DFT results

## InAl5P6 [Cm], -2% uniaxial strain along [010]
PBE results
remark: doubtful
electron band mass: 0.35 m_0

## TiO$_{2}$ [#152], +2.4% (0001) biaxial strain
PBEsol results
lattice strain perpendicular to the (0001) planes: -3.195 %

## Hf$_{3}$Zr$_{2}$S$_{10}$ [#12], +2% [010] uniaxial strain
PBE results
electron band mass: 0.60 m_0

## Ni$_{2}$In$_{3}$ [#164], +1% (11$\bar{2}$0) biaxial strain
LDA results
volume: 17.1 Å^3/atom
experiment: unstrained Ni2In3 (P-3m1): volume = 17.65 Å³/atom (diffraction)

## tetragonal Hf₂Pd₃AlCl₂ [I4̄m2, No. 119]
PBE+D3(BJ) results
formation energy: -0.86 eV/atom

## Li2TaNbO6 [R3], +2.4% biaxial strain in the (0001) plane
r2SCAN results
computed min. direct gap: 4.003 eV

## ScAg$_{2}$ [#139], same cell size and shape as ScCu$_{2}$
PBEsol results
mean nearest-neighbour distance: 2.680 Å
average nearest-neighbor distance at the 14-coordinate Ag site: 2.855 Å

## PdCoNi [I4mm]
revTPSS results
density of states N(E) averaged over approximately E$_{F}$ ± 0.2 eV: 1.069 states/eV per atom
average band velocity magnitude at E$_{F}$: 2.385 10⁵ m/s
spin polarization near the Fermi level: -76.78 %
maximum atom-resolved spin moment: 1.978 Bohr magnetons

## Fe$_{3}$Sn [#194], alternating spin-up and spin-down (0001) planes
WC results
magnetization M: 0.00 μB/atom
experiment: Fe3Sn (P63/mmc): net moment = 1.7 μB/atom (at 2 K, by SQUID magnetometry, on a single crystal)

## YLuAl2O6 [Pmma]
PBE results
formation energy: -3.31 eV/atom

## Cd3B2Sn3C2 [P-6m2], +1.6% biaxial strain in the (0001) plane
PBE results
remark: doubtful
density of states N(E) averaged over approximately E$_{F}$ ± 0.2 eV: 0.230 states/eV per atom

## Hf4Al2CO [P-3m1]
PBE results
remark: doubtful: it includes the strain energy of another functional's geometry
formation energy: -1.00 eV/atom

## HfNb [#166]
PW91 results
remark: doubtful: it includes the strain energy of another functional's geometry
formation energy: 0.22 eV/atom

## LiBiO$_{3}$ [#167]
PBEsol results
unit cell dimension a: 5.395 Å
unit cell dimension c: 14.22 Å
ρ: 7.335 g cm⁻³
mean nearest-neighbour distance: 1.949 Å
min. Bi–1NN distance: 2.110 Å
longest Bi–neighbour distance in the first coordination sphere: 2.110 Å

## PdReS$_{2}$Se$_{2}$ [#156]
rev-vdW-DF2 results
formation energy: -0.17 eV/atom

## TiCoCu [#74]
PET-OMat-S (machine-learned potential) results
formation energy: -0.13 eV/atom

## HgZn$_{2}$S$_{3}$ [#156], +0.5% (0001) biaxial strain
r2SCAN results
unit cell dimension a: 3.928 Å
unit cell dimension c: 19.52 Å
ρ: 5.443 g cm⁻³
mean nearest-neighbour distance: 2.380 Å
min. S–1NN distance: 2.320 Å
longest S–neighbour distance in the first coordination sphere: 2.532 Å

## wurtzite GaN [#186], ε$_{biax}$ = +4.5% in the (0001) plane, all other strains zero
Tersoff (force field) results
E$_{strained}$ − E$_{unstrained}$: 64.85 meV atom⁻¹
mean in-plane stress (negative in compression): 18.35 GPa

## GeSiO$_{4}$ [#65], -1.5% (001) biaxial strain
PBE results
computed band gap E$_{g}$: 3.31 eV

## α-Zn3P2 [P42/nmc]
LDA results
volume: 17.5 Å^3/atom
experiment: volume = 18.59 Å³/atom (diffraction)

## KC [#71]
PBEsol results
isotropic shear modulus μ (Hill approximation): 7.61 GPa
isotropic Young's modulus in the Voigt–Reuss–Hill (VRH) scheme: 20.44 GPa
energy relative to the I41/acd phase: 1.620 meV atom⁻¹
Poisson's ratio from the Hill-averaged bulk and shear moduli: 0.343
longitudinal sound speed in the polycrystalline material: 4.349 km/s

## SiC [P-6m2]
PBE results
density of states N(E) averaged over approximately E$_{F}$ ± 0.2 eV: 0.283 states/eV per atom
average band velocity magnitude at E$_{F}$: 10.80 10⁵ m/s

## MnFe$_{2}$ [#12], +1.2% [001] uniaxial strain
PBEsol results
longest Mn–neighbour distance in the first coordination sphere: 2.491 Å
mean transverse strain ε$_{trans}$: -0.253 %

## L12 NbCo$_{3}$
PBEsol results
ρ: 9.736 g cm⁻³
mean nearest-neighbour distance: 2.534 Å
unit cell dimension a: 3.583 Å
average nearest-neighbor distance at the 12-coordinate Nb site: 2.534 Å

## CrMnO$_{4}$ [#65]
PBE results
density of states N(E) averaged over approximately E$_{F}$ ± 0.2 eV: 0.311 states/eV per atom
spin polarization near the Fermi level: -74.29 %
maximum atom-resolved spin moment: 2.301 Bohr magnetons

## GaY$_{2}$BN$_{4}$ [#156]
r2SCAN results
computed band gap E$_{g}$: 0.85 eV

## BaSrHfTaO$_{6}$ [#216]
PBE results
computed band gap E$_{g}$: 0.00 eV

## SrNi$_{2}$Ta$_{2}$O$_{7}$ [#139]
r2SCAN results
magnetization M: 0.18 μB/atom

## beta-quartz SiO$_{2}$, uniaxially strained by +1% along [0001], zero transverse strain
PBE results
remark: without LO-TO splitting
highest Γ-point phonon frequency: 1152 cm-1
experiment: unstrained SiO2 (P42/mnm): highest zone-centre phonon = 966.2 cm⁻¹ (Raman)

## SnSi$_{3}$ [#164], -1% (10$\bar{1}$0) biaxial strain
PBEsol results
remark: without LO-TO splitting
highest Γ-point phonon frequency: 477 cm-1

## CsTlBr$_{3}$ [#221], +1.5% [110] uniaxial strain
PBE+D4 results
volume: 39.8 Å^3/atom

## Nb$_{2}$Pb$_{4}$C$_{3}$Ge$_{3}$ [#156]
SCAN results
density of states N(E) averaged over approximately E$_{F}$ ± 0.4 eV: 0.407 states/eV per atom